Simulation summary

| formula | space group | system | experiment | method | remark | result |
|---|---|---|---|---|---|---|
| CrFeN2 | P-4m2 | on the lattice of VFeN2 | - | r2SCAN | - | density of states within about 0.2 eV of the Fermi energy 0.452 states/eV per atom; average electron speed at the Fermi level 3.951 10⁵ m/s; spin polarization near the Fermi level 0.57 %; largest on-site spin moment 1.939 Bohr magnetons |
| TiCoCu2 | Pmmm | +0.75% uniaxial strain along [100] | - | PBE | - | density of states within about 0.2 eV of the Fermi energy 0.636 states/eV per atom; average electron speed at the Fermi level 3.104 10⁵ m/s; spin polarization near the Fermi level -19.94 %; largest on-site spin moment 0.602 Bohr magnetons; strain energy 0.368 meV atom⁻¹; longitudinal stress in uniaxial tension (+) or compression (−) 1.090 GPa |
| Ga$_{4}$Cu | Im$\bar{3}$m | - | - | LDA | - | density of states within about 0.4 eV of the Fermi energy 0.394 states/eV per atom |
| RbLuAsI | R3m | at 1 GPa | - | PBEsol | - | total (electronic + ionic) dielectric constant 11.3 |
| PbZnS2 | Cm | +0.75% biaxial strain in the (010) plane | - | PBE0@PBE | - | computed band gap 2.22 eV |
| Zn$_{5}$Hg$_{3}$S$_{8}$ | P3m1 | (0001) biaxial strain, ε = +2% | - | PBE | - | ε$_{⊥}$ (normal to the (0001) plane) -1.317 % |
| Co$_{5}$Ir | C2/m | +1.5% [100] uniaxial strain | - | LDA (VWN) | - | computed band gap 0.00 eV |
| Ga$_{6}$Se$_{7}$ | P2$_{1}$/m | - | - | PBE | - | hole effective mass (harmonic mean over directions) 0.669 m_0 |
| CrWS$_{2}$Se$_{2}$ | P3m1 | (0001) biaxial strain, ε = -2% | - | GW (G0W0 from PBE) | - | computed band gap 0.97 eV |
| β-disodium disulfide | - | external pressure of 6 GPa | - | PBE | - | total (electronic + ionic) dielectric constant 6.7 |
| CsCl-type iron monoaluminide | - | (001) biaxial strain, ε = +2.4% | - | r2SCAN | doubtful; without LO-TO splitting | highest optical phonon frequency at Γ 376 cm⁻¹ |
| WSiC$_{2}$ | P6$_{3}$mc | - | - | PBEsol | - | volume per atom 11.5 Å3/atom |
| MnB2 | P6/mmm | -1.2% biaxial strain in the (11-20) plane | unstrained MnB2 (P6/mmm): ordered moment = 2.6 μB (powder, for Mn, neutron diffraction) | AM05 | not the ground state | density of states within about 0.2 eV of the Fermi energy 0.337 states/eV per atom; average electron speed at the Fermi level 4.654 10⁵ m/s; spin polarization near the Fermi level -4.50 %; largest on-site spin moment 1.673 Bohr magnetons |
| Ge$_{3}$Si | P$\bar{4}$m2 | - | - | vdW-DF | - | B$_{0}$ 56 GPa |
| Zn$_{5}$S$_{3}$Se$_{2}$ | R3m | +2% [1$\bar{1}$00] uniaxial strain | - | PET-MAD-S 1.6 (machine-learned potential) | - | strain energy 2.248 meV atom⁻¹; longitudinal stress in uniaxial tension (+) or compression (−) 1.752 GPa |
| CrNb$_{3}$N$_{4}$ | C2/m | - | - | optB86b-vdW | not the ground state | density of states within about 0.2 eV of the Fermi energy 0.513 states/eV per atom; spin polarization near the Fermi level 19.77 %; largest on-site spin moment 2.248 Bohr magnetons |
| CaMg2Sb2 | P-3m1 | - | volume = 28.51 Å³/atom (diffraction) | r2SCAN | - | volume per atom 28.5 Å3/atom |
| Bi$_{2}$Mg$_{2}$Ba | P$\bar{3}$m1 | (0001) biaxial strain, ε = +3% | - | PBE+D3(BJ) | - | strain energy 12.48 meV atom⁻¹; avg. in-plane stress (+ = tension) 1.921 GPa |
| Mo$_{2}$WTa | Fm$\bar{3}$m | - | - | SevenNet-0 (machine-learned potential) | without LO-TO splitting | highest optical phonon frequency at Γ 142 cm⁻¹ |
| Sn$_{2}$HfPb$_{3}$S$_{9}$ | Cmmm | - | - | revTPSS | doubtful: it includes the strain energy of another functional's geometry | heat of formation -0.47 eV per atom |
| Hf$_{2}$SrBaO$_{6}$ | P4/mmm | - | - | PBEsol0 | - | computed band gap 5.78 eV |
| Al$_{2}$GaGdO$_{6}$ | R3 | - | - | PBE | doubtful | hole effective mass (harmonic mean over directions) 2.610 m_0 |
| thallous fluoride (TlF) | Pm$\bar{3}$m | - | - | PBEsol | - | computed direct band gap 1.556 eV |
| RuGe | Pm$\bar{3}$m | with the lattice vectors of RuSi | - | PBEsol | - | polycrystalline longitudinal sound velocity 6.781 km/s; shear sound speed (polycrystalline) 3.363 km/s; Debye temperature from elastic wave velocities 486.7 K |